DFT results

Zr$_{5}$HfN$_{6}$ in P$\bar{6}$m2, neutral $\mathrm{V_{N}}$ defect (site 1 of 3), supercell size: 48 atoms, reference: pure elements by PBEsol -> defect formation enthalpy ΔH$_{f}$ 3.57 eV
Rb3NbSe3Te in R3m, neutral Nb vacancy, 32-atom cell, from the pure elements by HSE06 -> defect formation enthalpy ΔH$_{f}$ 4.01 eV
In4Te2SeS in R3m, P substituting for Te (site 2 of 2), 1 in 8 by rVV10 -> substitutional energy 1.00 eV
Ag$_{2}$Pd$_{3}$Y$_{3}$ in P6$_{3}$/mcm by PBEsol -> mean density of states in a window of roughly ±0.4 eV centred on E$_{F}$ 0.633 states/eV per atom
Al$_{3}$Zn (110) in P4/mmm, 4.0-Å-thick slab by HSE06 (remark: doubtful) -> mean density of states in a window of roughly ±0.2 eV centred on E$_{F}$ 0.333 states/eV per atom
perovskite VScO$_{3}$ (001), 7.5-Å-thick slab by HSE06 -> CBM depth below vacuum 3.04 eV
silver indium telluride in I$\bar{4}$2d, $\mathrm{Sc_{In}}$ defect, 1 of 8 replaced by HSE12s -> calculated max. energy gap near E$_{F}$ 1.268 eV, calculated gap between the highest occupied and lowest unoccupied levels 1.268 eV; vs measured: undoped AgInTe2 (I-42d): band gap 1.04 eV
ScPtNiSn in F-43m, neutral Ni-on-Sn antisite, 32-atom cell by r2SCAN -> average outward displacement of the defect's nearest neighbors -0.125 Å, maximum change in position of a host atom 0.524 Å
RhPoAt in C2/m by rVV10 (remark: without LO-TO splitting) -> highest optical phonon frequency at Γ 176 cm^-1
ReMoS$_{4}$ in Pmmn by r2SCAN+D3(BJ) -> volume per atom 17.7 A^3/atom
RbMg4Sb3 in R-3m, neutral Mg vacancy (3-fold site), 32-atom cell by rSCAN -> calculated max. energy gap near E$_{F}$ 0.676 eV, calculated gap between the highest occupied and lowest unoccupied levels 0.000 eV
Hg$_{2}$CdS$_{3}$ in Cc by PBEsol -> volume per atom 25.1 A^3/atom
PtSn$_{3}$S$_{5}$Te$_{3}$ in Cm, neutral $\mathrm{V_{S}}$ defect (site 5 of 5), supercell size: 24 atoms, reference: pure elements by rVV10 -> defect formation enthalpy ΔH$_{f}$ 0.81 eV
PdTiZr (001) in P4/nmm, 10.5-Å-thick slab by r2SCAN+rVV10 -> workfunction 4.30 eV
ZrPtSi2 in Cmcm, As substituting for Si (3-fold site), 1 in 36 by HSE06 -> substitutional energy 0.81 eV
Nb$_{3}$TaHf$_{2}$C$_{6}$ in P$\bar{3}$m1, neutral $\mathrm{V_{C}}$ defect (next to 3 Hf and 3 Nb), 48 atoms per supercell by r2SCAN+SOC -> mean density of states in a window of roughly ±0.4 eV centred on E$_{F}$ 0.304 states/eV per atom